## orthorhombic LuNiAl2 [#63], in the unit cell of LuNiIn2
AM05 results
remark: doubtful: the average over energy may be far from the value at the Fermi level itself, and can even change the other way
density of states N(E) averaged over approximately EF ± 0.2 eV: 0.475 states/eV per atom

## monoclinic Ba2C2Cl [#15]
SevenNet-0 (machine-learned potential) results
mean atomic volume: 28.5 Å³ per atom

## 1T-TiS2 [P-3m1]
rev-vdW-DF2 results
density of states N(E) averaged over approximately EF ± 0.2 eV: 0.187 states/eV per atom
Fermi velocity averaged over the Fermi surface: 2.866 10⁵ m/s
G_Hill: 31.38 GPa
E_VRH: 75.27 GPa
elastic stiffness c11: 143.9 GPa
elastic stiffness c12: 28.67 GPa

## monoclinic Zr2MnSi2 [#12]
MACE-MPA-0 (machine-learned potential) results
mean atomic volume: 16.5 Å³ per atom

## monoclinic PbGe2Cl6 [#12]
vdW-DF-cx results
remark: doubtful: it includes the strain energy of another functional's geometry
E_f: -1.06 eV/atom

## monoclinic Al4AsP3S8Se8 [#5]
PET-OMat-S (machine-learned potential) results
G_Hill: 13.71 GPa
E_VRH: 32.75 GPa
Poisson's ratio νH in the Hill approximation: 0.195
longitudinal wave velocity of the polycrystalline aggregate: 3.434 km s⁻¹
transverse sound velocity vt of the polycrystalline aggregate: 2.114 km s⁻¹
Debye temperature (elastic): 233.7 K

## rhombohedral Hf3Ti3Ir2 [#155]
MACE-MPA-0 (machine-learned potential) results
remark: doubtful: it relaxed to a cell whose proportions differ from the given one's by over 8%
E_f: -0.46 eV/atom

## monoclinic Cd3Zn2Se3Te2 [#8], ε_[100] = -1.5%, uniaxial
vdW-DF-cx results
CBM effective mass: 0.07 mₑ

## rhombohedral CuMoF6 [#148]
PBEsol results
E_f: -2.14 eV/atom

## Ag2In2GaSn3 [C222], +2% biaxial strain in the (100) plane
r²SCAN results
remark: doubtful: the k-mesh, or the interpolation on it, may be too coarse
lattice parameter a: 6.051 Å
lattice constant b: 9.113 Å
lattice constant c: 6.892 Å
mean distance to the closest neighbouring atom: 3.026 Å
minimum first-shell distance around Ga: 3.025 Å
largest Ga–ligand distance in the first coordination shell: 3.446 Å

## rhombohedral IrInF6 [#166]
PBEsol results
remark: without LO-TO splitting
top zone-centre optical mode: 514 cm^-1

## C54 titanium digermanide [#70]
PBEsol results
mean atomic volume: 15.5 Å³ per atom
experimental value: volume 15.97 Å³/atom (diffraction)

## ScGe2 [Cmcm]
HSE06 results
density of states N(E) averaged over approximately EF ± 0.2 eV: 0.315 states/eV per atom

## monoclinic MnRh2SeO8 [#10]
r²SCAN results
density of states N(E) averaged over approximately EF ± 0.4 eV: 0.358 states/eV per atom
DOS spin polarization near EF: -0.58 %
highest spin magnetic moment among all atomic sites: 2.660 μB

## hexagonal tungsten disulfide [#187]
rVV10 results
directionally averaged hole effective mass (harmonic mean): 0.873 mₑ
experimental value: WS2 (single layer, P63/mmc): hole mass 0.4 m_e (monolayer, film, 110 K, ARPES)

## cubic Cs2InBiBr6 [#225], -2% (001) biaxial strain
HSE06 results
mean atomic volume: 40.8 Å³ per atom

## trigonal Sn9Si7 [#156], -1.5% (0001) biaxial strain
GFN1-xTB (tight binding) results
strain energy: 3.288 meV/atom
mean in-plane stress σ∥ (positive = tensile): -1.038 GPa

## tetragonal AgInMnTe2 [#119]
PBEsol results
highest spin magnetic moment among all atomic sites: 3.877 μB

## tetragonal NiAg6Al [#123]
HSE06 results
E_f: 0.09 eV/atom

## rhombohedral double perovskite Ba2BiTaO6
PBEsol results
lattice parameter a: 6.075 Å
lattice constant c: 14.59 Å
mass per unit volume: 8.125 g/cm^3
mean distance to the closest neighbouring atom: 2.165 Å
minimum first-shell distance around Ta: 1.995 Å
largest Ta–ligand distance in the first coordination shell: 1.995 Å

## tetragonal Re5FeCo4 [#123]
SevenNet-l3i5 (machine-learned potential) results
E_f: 0.16 eV/atom

## chalcopyrite copper gallium sulfide, ε_[100] = +1.5%, uniaxial
OFR2 results
computed minimum vertical band gap: 0.856 eV
experimental value: unstrained CuGaS2 (chalcopyrite, I-42d): band gap 2.43 eV

## Pu4SeS3 [Pm-3m]
HSE06 results
computed band gap: 0.00 eV

## Mg2LuSbO6 [R3], on the lattice of Mg2ScSbO6
HSE06 results
computed band gap: 5.55 eV